Simulation summary

compound, symmetry, theory, result, expt.
tetragonal Rb3ZnH5, "I4/mcm, tetragonal", r²SCAN, mean electron mass 0.79 m_e, -
tetragonal CsRbAu4P2, "I-4m2, tetragonal", r²SCAN+rVV10, nearest neighbours (Au–P) 2.33 Å; nearest neighbours (Rb–Au) 3.76 Å; nearest neighbours (Cs–Au) 3.78 Å, -
cubic Tb3Se4, "I-43d, cubic", r²SCAN, density 8.02 g/cm³, -
monoclinic C2H2Cu3I2N3, "P2/c, monoclinic", r²SCAN+rVV10, volume 16.4 Å³/atom, "volume = 17.23 Å³/atom (90 K, diffraction)"
rhombohedral Sr3Rh7Cu2, "R-3m, rhombohedral", r²SCAN, nearest neighbours (Rh–Cu) 2.57 Å; nearest neighbours (Rh–Rh) 2.67 Å; nearest neighbours (Sr–Cu) 3.10 Å; nearest neighbours (Sr–Rh) 3.10 Å, -
monoclinic K2PtF8, "C2/m, monoclinic", r²SCAN shifted to the HSE06 gap, refractive index at 589 nm (along b) 1.53; refractive index at 589 nm (at 30° from a) 1.66; refractive index at 589 nm (at 54° from c) 1.76, -
orthorhombic Sr2Mg5In3, "Ibam, orthorhombic", r²SCAN, energy of formation -0.27 eV/atom, -
CsNaSb2, Pnma, r²SCAN+rVV10, energy of formation -0.49 eV/atom, -
monoclinic C14H12CuN6NiO2, "C2/c, monoclinic", r²SCAN+rVV10, hole mass (along c) 1.4 m_e, -
cubic SmH2 (samarium dihydride), "Fm-3m, cubic", r²SCAN, reflectance (450 nm) 29 %; reflectance (550 nm) 24 %; reflectance (633 nm) 16 %; reflectance (650 nm) 14 %, -
monoclinic Rb2CaThO4, "P2/m, monoclinic", r²SCAN + SOC, valence spin splitting 0.00 meV; valence spin splitting coefficient α 0.00 eV Å; conduction spin splitting 0.00 meV; conduction spin splitting coefficient α 0.00 eV Å, -
trigonal TlVAsI6, "P312, trigonal", r²SCAN+U+rVV10, quadrupole coupling size (I) 663 MHz; highest NQR line (I) 178 MHz, -